Calculations on ordered Mg0.375Zn0.625O (space group Pm, No. 6) (Pm configuration, 42% heteroatomic pairs) with DFT (LDA) yield an energy relative to the Pm order with 46% unlike pairs of 0.667 meV/atom.

Calculations on zinc oxide (space group P4_2/mnm, No. 136) (biaxial ε_∥ = +3%, (001) plane) with PET-MAD-S 1.6 (machine-learned potential) yield a volume of 12.7 Å³ per atom. When unstrained ZnO (P63mc) is measured, the volume is 11.90 Å³/atom (293 K, diffraction).

Calculations on β-Ge3N4 (space group P63/m) (-0.5% biaxial strain in the (0001) plane) with HSE06@PBE yield a computed band gap of 3.25 eV.

With PW91, we obtain for MnFe6Pt (space group Cmmm) (at 4.5 GPa) a computed band gap of 0.00 eV.

Calculations on ZnTiO3 (space group Pna21) with DFT-PBE (remark: doubtful) yield a shortest distance from Zn to its first shell of neighbours of 1.995 Å and a longest distance from Zn to its first shell of neighbours of 2.139 Å.

With PET-OMAD-S (machine-learned potential), we obtain for PdCu7In4 (space group P-3m1) (-1% uniaxial strain along [11-20]) a volume of 14.8 Å³ per atom.

Calculations on silver tantalate (space group R-3c, No. 167) with PW91 yield a formation energy of -2.17 eV per atom.

Calculations on TaMo3S6Se2 (space group Pm, No. 6) (biaxial ε_∥ = +2%, (001) plane) with PBE+D3(BJ) yield a lattice constant a of 5.692 Å, a lattice constant b of 3.286 Å, a lattice constant c of 12.08 Å, a density of 6.019 g/cm³, a mean distance to the nearest neighbour of 2.445 Å and a shortest distance from Ta to its first shell of neighbours of 2.444 Å.

Calculations on FeNiMn4O8 (space group P1, No. 1) with DFT (r2SCAN) yield a largest spin moment on one atom of 4.320 μB.

Calculations on ordered W0.5Mo0.5S2 (space group Pm, No. 6) ((001)-plane biaxial strain: +2.25%, cell clamped out of plane) with PBE+D3(BJ) yield a mean distance to the nearest neighbour of 2.417 Å, a shortest distance from Mo to its first shell of neighbours of 2.419 Å and a longest distance from Mo to its first shell of neighbours of 2.426 Å.

Calculations on rock-salt ErSb (space group Fm-3m) with DFT-PBEsol yield a density of 8.333 g/cm³, a mean distance to the nearest neighbour of 3.065 Å, a lattice constant a of 6.130 Å and a mean distance from the Sb site to its 6 nearest neighbours of 3.065 Å. As measured, it has a = 6.11 Å (powder).

With PBE+U, we obtain for SrPb2Cr3O9 (space group Fmm2, No. 42) a formation energy of -2.07 eV per atom.